Simulation summary

PBEsol predicts that hexagonal TiAgGa [P6₃/mmc, #194] (+1.5% biaxial strain in the (0001) plane) has a volume of 16 Å³/atom. PBEsol gives Ca2Co3As4 [P4mm] a volume of 17 Å³/atom. GAM gives trigonal CrNb₃C₂N₂ [P3m1, #156] a density of states within about 0.2 eV of the Fermi level of 0.345 states/eV per atom. PBEsol gives rhombohedral BaCu₄As₂ [R-3m, #166] (-0.8% biaxial strain in the (0001) plane) a volume of 17 Å³/atom. Experiment gives unstrained BaCu4As2 (R-3m) a volume of 18.09 Å³/atom (diffraction). r2SCAN predicts that Co3AuSn2 [P-3m1] (spins ferromagnetic) has a density of states within about 0.4 eV of the Fermi level of 0.537 states/eV per atom, a spin polarisation near the Fermi level of -36.20 % and a largest spin moment on one atom of 1.234 μB. PBEsol gives tetragonal MnNi₂InN [P4/mmm, #123] (remark: doubtful) a density of 8.793 g/cm³, a mean distance to the nearest neighbour of 2.074 Å and a lattice constant c of 3.787 Å. r2SCAN+SOC predicts that rhombohedral Mg₃Zn₄Se₇ [R3m, #160] has a calculated band gap of 2.0 eV. PET-OMat-S (machine-learned potential) predicts that cubic RuPt₃ [Pm-3m, #221] has a bulk modulus of 232 GPa. mTASK predicts that monoclinic TiMo₂S₃Se₃ [Cm, #8] has a calculated band gap of 0.4 eV. PET-MAD-S 1.6 (machine-learned potential) predicts that tetragonal Ba₂SeH₂ [I4/mmm, #139] has a shear modulus (Hill average) of 20.43 GPa, a Young's modulus (Hill average) of 51.27 GPa, an elastic constant C11 of 82.10 GPa, an elastic constant C12 of 6.62 GPa, an elastic constant C13 of 17.10 GPa and an elastic constant C33 of 67.55 GPa. PBEsol gives rhombohedral double perovskite Ba₂BiTaO₆ (-1.6% uniaxial strain along [11-20]) (remark: doubtful: the cells may differ in a second way, such as a distortion that only some of them made, so their differences needn't come from the stated change) a lattice constant c of 14.74 Å, a density of 8.139 g/cm³, a mean distance to the nearest neighbour of 2.161 Å, a shortest distance from Ta to its first shell of neighbours of 1.995 Å, a longest distance from Ta to its first shell of neighbours of 1.997 Å and a mean transverse strain of 0.727 %. MS-B86bl predicts that ScRh4In3 [Pmmm] (-1.5% uniaxial strain along [010]) has a density of states within about 0.2 eV of the Fermi level of 0.280 states/eV per atom. PBEsol predicts that ScMn3Cu12 [P4/mmm] (remark: not the ground state) has a formation energy of 0.1 eV/atom. r2SCAN gives monoclinic K₂PbCl₄ [C2/m, #12] a bulk modulus of 17 GPa. PBE+U gives orthorhombic GdIrC₂ [Pnma, #62] a volume of 13 Å³/atom. rVV10 gives monoclinic C₁₆H₈F₂N₂Se₂ [P2₁/c, #14] a volume of 12 Å³/atom. PBEsol predicts that monoclinic LaRuPbSi [P2₁/m, #11] has an elastic Debye temperature of 278.7 K. r2SCAN gives monoclinic Ta₂Se₃ [P2₁/m, #11] (+1.5% biaxial strain in the (100) plane) a volume of 21 Å³/atom. PET-OMAD-S (machine-learned potential) predicts that monoclinic YZnIn [C2/m, #12] has a formation energy of -0.5 eV/atom. r2SCAN gives tetragonal Ag₂ZnSiTe₄ [I-4, #82] (on the lattice of Na2ZnSiTe4) a hole mass (harmonic mean over directions) of 0.228 m_e. HSE06 gives tetragonal W₃Al [P4/mmm, #123] (remark: doubtful: it includes the strain energy of another functional's geometry) a formation energy of 0.2 eV/atom. r2SCAN gives SrGa2 [P6/mmm] (+1.5% uniaxial strain along [1-100]) a mean transverse strain of -0.238 %. r2SCAN gives monoclinic Mg₂ZnCdO₄ [C2/m, #12] (on the lattice of Mg2ZnGeO4) a calculated band gap of 2.5 eV. BEEF-vdW gives tetragonal LaTa₂Fe₃ [P4/mmm, #123] (spins ferromagnetic) a density of states within about 0.4 eV of the Fermi level of 0.852 states/eV per atom and a largest spin moment on one atom of 0.000 μB. rev-vdW-DF2 predicts that monoclinic MoPt₂Se₄Te₂ [Cm, #8] has a lattice constant a of 19.14 Å, a lattice constant b of 3.739 Å, a lattice constant c of 5.710 Å, a density of 8.599 g/cm³, a mean distance to the nearest neighbour of 2.548 Å and a β of the conventional cell of 92.07 °. PBEsol predicts that rhombohedral ZrIrNiSn [R3m, #160] (-1.2% uniaxial strain along [11-20]) has a volume of 16 Å³/atom. r2SCAN predicts that tetragonal Rb₂CdSnTe₄ [I-42m, #121] has a volume of 37 Å³/atom. r2SCAN+rVV10 gives cubic Ba₂AlBiO₆ [Fm-3m, #225] (remark: doubtful: the gap is so narrow that the bands may be crossed or inverted) a calculated smallest direct gap of 0.142 eV. r2SCAN gives Ni6Au2SnPb11 [Pm] a calculated band gap of 0.0 eV. PBEsol gives LaCrO3 [Pnma] (remark: not the ground state) a calculated band gap of 0.6 eV. As measured, it has an optical gap of 3.4 eV (orthorhombic, optical measurement). PBEsol gives ZrSi3C2Ge2 [P-4m2] a formation energy of 0.0 eV/atom. LDA gives cubic Ba₃GeO [Pm-3m, #221] a volume of 29 Å³/atom.